formula	symmetry	system	functional	remark	result	observed
α-NaVO3	-	-	PBE0	-	calculated VBM–CBM gap 5.8 eV	band gap 3.1 eV (powder, 295 K, diffuse reflectance)
η-TiNi3	P6_3/mmc, No. 194	-	revTPSS	-	cell volume per atom 11 Å³/atom	volume 11.67 Å³/atom (diffraction)
portlandite (Ca(OH)2)	-	-	PET-OMat (a learned potential that was trained on PBE), at its own relaxed structure and not DFT's	-	cell volume per atom 11 Å³/atom	volume 10.96 Å³/atom (diffraction)
Cs2CO3	P2_1/c, No. 14	-	r2SCAN+D3	-	calculated lowest direct bandgap 4.11 eV	-
zircon-type YCrO4	-	-	HSE06	-	spin magnetic moment of Cr 0.77 Bohr magnetons	-
GaBr3	P2_1/c, No. 14	-	revPBE+D3	-	cell volume per atom 32 Å³/atom	volume 32.76 Å³/atom (diffraction)
2H-MoSe2	-	on the r2SCAN+rVV10 structure	evGW0	-	calculated VBM–CBM gap 1.3 eV	band gap 1.09 eV (indirect)
KFeO2	Pbca, No. 61	-	r2SCAN+D4	-	cell volume per atom 15 Å³/atom	volume 15.55 Å³/atom (diffraction)
Rh2FeSn	I4/mmm	-	r2SCANh	-	ΔHf -0.5 eV atom⁻¹	-
CdI2-type MgI2	-	-	revTPSS	it relaxed far from the starting structure	ΔHf -1.1 eV atom⁻¹	formation enthalpy -364.1 kJ/mol (quoted from a thermochemical compilation)
Sr2SnS3F2	Pnma	-	B3LYP	-	ΔHf -2.4 eV atom⁻¹	-
hexagonal Fe2P	-	-	r2SCAN+D4	-	a 5.768 Å; c-axis length 3.392 Å	a = 5.864, c = 3.456 Å (Fe2P type)
wurtzite MgTe	P63mc	on the r2SCAN+rVV10 structure	G0W0@r2SCAN	-	calculated lowest direct bandgap 4.12 eV	band gap 3.49 eV (β, wurtzite, direct)
zircon ErVO4	-	-	HSEsol	-	a 7.004 Å; c-axis length 6.169 Å	a = 7.1, c = 6.279 Å (zircon)
Cr2(SO4)3	R-3, No. 148	-	vdW-DF3-opt2	-	spin magnetic moment of Cr 2.36 Bohr magnetons	-
chalcopyrite AgGaS2	I-42d, No. 122	-	PBE+D3	-	longitudinal sound velocity 4.44 km s⁻¹; shear sound velocity 1.99 km s⁻¹; TD 239 K	Debye temperature 255 K (T → 0 K)
Li2GeO3	Cmc2_1, No. 36	-	B3LYP	the highest polar mode's	transverse optical phonon frequency at the Γ point 797 cm-1	-
LiMgPO4	Pnma, No. 62	-	B3LYP	-	a 10.208 Å; b-axis length 5.937 Å; c-axis length 4.711 Å	a = 10.147, b = 5.909, c = 4.692 Å (diffraction, on the paper's own axes)
spinel CuRh2S4	-	-	vdW-DF2	-	total magnetic moment per atom 0.0 Bohr magnetons per atom	-
D022 VPt3	-	-	revPBE	-	spin magnetic moment of V 0.97 Bohr magnetons; spin magnetic moment of Pt 0.06 Bohr magnetons	VPt3 (phase not stated): ordered moment 1 μB (for V, 1.7 K, atomically ordered)
zinc-blende GaAs	F-43m, No. 216	-	r2SCAN0	of the electrons alone, at long wavelengths	n 3.15; birefringence δ 0.000	refractive index 3.3 (zincblende, 300 K)
RbSb	P212121	on the r2SCAN+rVV10 structure	DD-RSH-CAM with spin-orbit coupling	-	calculated VBM–CBM gap 1.4 eV	band gap 0.88 eV
NdGaO3	Pnma	-	BLYP	-	a 5.707 Å; b-axis length 7.881 Å; c-axis length 5.524 Å	a = 3.851 Å (perovskite, pseudocubic one-formula cell, on the paper's own axes)
AuIn2	Fm-3m	-	HSE06	-	elastic constant C33 87.4 GPa; elastic constant C44 25.1 GPa; elastic constant C66 25.1 GPa	-